DFT results

At the PBE level, TiNiAl₂ (No. 139) (+3% uniaxial strain parallel to [001]) shows a magnetic moment per atom of 0.29 μB per atom. According to PBEsol, ScYAl₂O₆ (No. 123) has a me* of 0.66 m_e. At the r²SCAN+D3(BJ) level, zinc tin nitride (No. 187) shows a volume per atom of 14.5 Å³ per atom. According to PBE+D3, rhombohedral tetraaluminium tricarbide (biaxially strained by -0.8% in the (0001) plane) has a theoretical Eg^dir of 2.071 eV. At the vdW-DF-C09 level, tetrairon mononitride (No. 221) shows a DOS within ~0.2 eV of EF of 1.304 states/eV per atom, a spin polarisation near the Fermi level of -34.79 % and a maximum local spin moment of 2.906 μB. When it is measured, the ordered moment is 2 μB (perovskite type, for Fe, Fe(f) site). According to PBEsol, Ni₂MnGa (No. 225) (+0.75% uniaxial strain parallel to [111]) has a magnetic moment per atom of 1.01 μB per atom. When unstrained Ni2MnGa (Fm-3m) is measured, the saturation moment per atom is 1.05 μB. At the revPBE level, a 2D sheet of BiScSeTe₂ shows a theoretical bandgap energy of 1.10 eV. At the PBE level, alpha-copper indium selenide (-3% axial strain along [001] at fixed cross-section) shows a strain energy per atom of 5.211 meV/atom and a uniaxial stress (tension positive) of -2.228 GPa. According to LAK, CoMnAs₂ (No. 31) (P = 4 GPa) has a magnetic moment per atom of 1.01 μB per atom. According to PBEsol, indium mononitride (biaxially strained by +0.5% in the (112̄0) plane) has a volume per atom of 15.6 Å³ per atom. Experimentally, unstrained InN (P63mc) has a volume of 15.39 Å³/atom (diffraction). According to PBE, Pb₂NbTiO₆ (No. 123) (+2% uniaxial strain parallel to [110]) has a mean transverse strain ε_trans of -0.660 %. According to revTPSS, In₄N₂PAs (No. 6) has a DOS within ~0.2 eV of EF of 0.152 states/eV per atom. According to PBEsol, CsRbZrCl₆ (No. 216) has a mass per unit volume of 3.235 g/cc, a mean nearest-neighbour (NN) spacing of 2.718 Å, a cell length a of 10.24 Å and a Zr-site bond length averaged over the 6 nearest neighbours of 2.460 Å. According to HSE06+D3(BJ), titanium orthosilicate (No. 51) has a theoretical bandgap energy of 4.92 eV. According to PET-OMat-S (machine-learned potential), Mg₂CdZn₅Te₈ (No. 160) has a volume per atom of 31.6 Å³ per atom. According to PBE, SnSiO₄ (No. 65) (biaxially strained by +2% in the (010) plane) has a cell length a of 6.456 Å, a lattice parameter b of 6.476 Å, a lattice parameter c of 3.037 Å, a mass per unit volume of 5.514 g/cc, a mean nearest-neighbour (NN) spacing of 1.890 Å and a minimum first-shell coordination distance d_min of Si of 1.822 Å.